Simulation summary

LuCoO3 perovskite (Pnma) | r²SCAN | unit cell dimension a 5.423 Å | unit-cell edge length b 7.284 Å | lattice parameter c 5.052 Å | density 9.382 g/cc | average nearest-neighbor distance 1.976 Å | min. internuclear distance 1.910 Å [experimental value: a = 5.416, b = 7.294, c = 5.067 Å (diffraction, on the paper's own axes)]
GaSe₂ (gallium selenide) (P1̄) | HSE06+D3 | unit cell dimension a 3.856 Å | unit-cell edge length b 5.550 Å | lattice parameter c 7.854 Å | density 4.681 g/cc | average nearest-neighbor distance 2.378 Å | average layer spacing d_avg 5.371 Å